{"compound": "Ba2CoVO6", "space_group": "Pmm2", "method": "DFT-PBEsol", "cell volume per atom [Å³/atom]": 12.3}
{"compound": "Ni7PbO12", "space_group": "R-3", "method": "PBE+U", "cell volume per atom [Å³/atom]": 9.8}
{"compound": "fluorite-type PtAl2", "space_group": "Fm-3m", "method": "DFT-PBE", "cell volume per atom [Å³/atom]": 17.5, "expt.": "volume = 17.20 Å³/atom (diffraction)"}
{"compound": "tetragonal TaP", "space_group": "I41md", "method": "DFT-PBEsol", "cell volume per atom [Å³/atom]": 15.5}